Comparing methods with experiment: volume

Cs2SiP2 (Ibam)
- calculated, HSE06 hybrid DFT: 33.63 Å³/atom
- calculated, MACE-MPA-0+D3(BJ) (machine-learned potential): 31.34 Å³/atom
- calculated, DFT (PBE): 34.32 Å³/atom
- calculated, DFT-LDA: 30.32 Å³/atom
- calculated, DFT (PBEsol): 32 Å³/atom
- experiment: 32.66 Å³/atom (diffraction)

Ni3ZnB2 (C2/m)
- calculated, DFT (PBE): 9.47 Å³/atom
- calculated, r2SCAN meta-GGA: 9.18 Å³/atom
- experiment: 9.49 Å³/atom (293 K, diffraction)

Bi2Te2S (R-3m)
- calculated, PBE+D3(BJ): 30.46 Å³/atom
- calculated, PBEsol+D3(BJ): 28.82 Å³/atom
- calculated, CHGNet 0.3.0+D3(BJ) (machine-learned potential): 30.44 Å³/atom
- calculated, PET-OMAD-S+D3(BJ) (machine-learned potential): 28.76 Å³/atom
- calculated, DFT-LDA: 29.87 Å³/atom
- experiment: 32.48 Å³/atom (diffraction)
- experiment: 32.29 Å³/atom (diffraction)

C5H8O5N2 (P-1)
- calculated, r²SCAN+rVV10: 8.37 Å³/atom
- experiment: 8.94 Å³/atom (294 K, diffraction)

CsGdS2 (P63/mmc)
- calculated, DFT (PBE): 30.07 Å³/atom
- calculated, MACE-MPA-0 (machine-learned potential): 30.15 Å³/atom
- calculated, HSE06 hybrid DFT: 29.82 Å³/atom
- calculated, r2SCAN meta-GGA: 29.78 Å³/atom
- calculated, DFT (PBEsol): 28.49 Å³/atom
- experiment: 29.35 Å³/atom (293 K, diffraction)

Tb10B2Br15 (P-1)
- calculated, r²SCAN+rVV10: 27.98 Å³/atom
- experiment: 28.30 Å³/atom (diffraction)

Rb2HPO4·2H2O (P21/c)
- calculated, r2SCAN meta-GGA: 12.35 Å³/atom
- experiment: 12.24 Å³/atom (100 K, diffraction)

C2H5Cl3O (Pca21)
- calculated, r²SCAN+rVV10: 13.61 Å³/atom
- experiment: 14.84 Å³/atom (185 K, diffraction)

α-B2O3
- calculated, DFT-LDA: 8.514 Å³/atom
- calculated, r2SCAN meta-GGA: 9.14 Å³/atom
- calculated, PBE0: 9.5 Å³/atom
- calculated, HSE06 hybrid DFT: 9.54 Å³/atom
- calculated, DFT (PBE): 9.304 Å³/atom
- experiment: 9.05 Å³/atom (diffraction)

IrGa2 (Cmcm)
- calculated, r2SCAN meta-GGA: 15.3 Å³/atom
- calculated, r²SCAN+rVV10: 15.16 Å³/atom
- calculated, DFT (PBE): 15.78 Å³/atom
- experiment: 15.32 Å³/atom (diffraction)

AmOBr (P4/nmm)
- calculated, r2SCAN meta-GGA: 21.7 Å³/atom
- calculated, rev-vdW-DF2: 20.24 Å³/atom
- calculated, DFT (PBEsol): 20.24 Å³/atom
- calculated, r²SCAN+rVV10: 20.57 Å³/atom
- experiment: 20.20 Å³/atom (diffraction)

C7H6Cl4N2O2 (Cc)
- calculated, r²SCAN+D3(BJ): 12.98 Å³/atom
- calculated, rVV10: 12.78 Å³/atom
- calculated, HSE06+D3: 13.37 Å³/atom
- calculated, DFT-LDA: 11.99 Å³/atom
- calculated, r²SCAN+rVV10: 12.8 Å³/atom
- experiment: 13.28 Å³/atom (295 K, diffraction)

Rh2Ge (Pnma)
- calculated, PET-OMat-S (machine-learned potential): 14.26 Å³/atom
- calculated, r2SCAN meta-GGA: 13.91 Å³/atom
- calculated, DFT (PBEsol): 13.69 Å³/atom
- calculated, r²SCANh: 13.75 Å³/atom
- calculated, DFT (PBE): 14.25 Å³/atom
- experiment: 13.73 Å³/atom (diffraction)

La5Zn2Sn (I4/mcm)
- calculated, PET-OMat-S (machine-learned potential): 30.79 Å³/atom
- calculated, DFT (PBEsol): 28.97 Å³/atom
- calculated, r2SCAN meta-GGA: 30.77 Å³/atom
- calculated, r²SCAN+D3(BJ)+SOC: 30.02 Å³/atom
- experiment: 31.06 Å³/atom (293 K, diffraction)

Ho4NiB14 (P4/mnc)
- calculated, r2SCAN meta-GGA: 10.14 Å³/atom
- experiment: 10.20 Å³/atom (300 K, diffraction)

C6H11NO2 (P21/c)
- calculated, r²SCAN+rVV10: 7.61 Å³/atom
- experiment: 8.11 Å³/atom (293 K, diffraction)
- experiment: 8.35 Å³/atom (293 K, diffraction)
- experiment: 8.22 Å³/atom (173 K, diffraction)